DFT results

* SbTiO$_{3}$ (11$\bar{2}$0) [R3m, No. 160], 8.5 Å thick: r2SCAN (remark: doubtful) magnetic moment per atom 0.20 μB per atom
* hcp elemental silver (0001) [P6$_{3}$/mmc, No. 194], 7.2 Å thick: WC (remark: doubtful) electronic density of states near the Fermi level (within about 0.2 eV) 0.307 states/eV per atom
* InGaSe$_{2}$ [P$\bar{6}$m2, No. 187], In$_\text{Ga}$ (q = 0), 32-atom supercell, referenced to the pure elements: PET-OMat-S+D3(BJ) (machine-learned potential) formation energy 0.13 eV
* Sn$_{3}$Si$_{11}$C$_{2}$ [Cm, No. 8]: PBEsol average volume per atom 19.3 Å³ per atom
* Mo3WSi8 [Immm], (010) surface, 7.8 Å film: PBE (remark: doubtful: it includes the strain energy of another functional's geometry) surface energy σ 2.40 J m⁻²
* Hf$_{3}$Ti$_{3}$N$_{4}$O$_{6}$ [Amm2, No. 38], P$_\text{O}$ (next to 1 Hf and 2 Ti), on 1 of 18 sublattice sites: LDA net μ$_{spin}$ per cell 1 μB, highest spin magnetic moment among all atomic sites 0.229 μB
* Hg2Zn4Se5Te [P3m1], Tl substituting for Hg (next to 4 Se), 16.7% Tl: HSE06 calculated occupied-unoccupied gap 0.134 eV, net μ$_{spin}$ per cell 1 μB, highest spin magnetic moment among all atomic sites 0.178 μB
* Ta$_{2}$W$_{3}$CN$_{4}$ [P$\bar{6}$m2, No. 187]: PBE electronic density of states near the Fermi level (within about 0.4 eV) 0.393 states/eV per atom
* CdO [F-43m]: PBE (remark: doubtful) VRH shear modulus G 17.73 GPa, modulus of elasticity (Hill average) 49.98 GPa, elastic stiffness coefficient c$_{11}$ 102.4 GPa, elastic stiffness coefficient c$_{12}$ 87.31 GPa, elastic stiffness coefficient c$_{44}$ 31.04 GPa, Poisson's ratio (Hill) 0.410
* Sc$_{2}$AlN$_{3}$ (001) [C2/m, No. 12], 11.8 Å thick: r2SCAN EA 2.52 eV
* Pb$_{2}$SSe (110) [P4mm, No. 99], 18.4 Å thick: HSE06@PBE calculated minimum vertical band gap 1.436 eV; vs expt.: bulk PbS0.5Se0.5 (alloy, Fm-3m): band gap 0.33 eV (300 K)
* LiRuGa$_{2}$ (110) [Fm$\bar{3}$m, No. 225], 8.6 Å thick: optB88-vdW WF 4.47 eV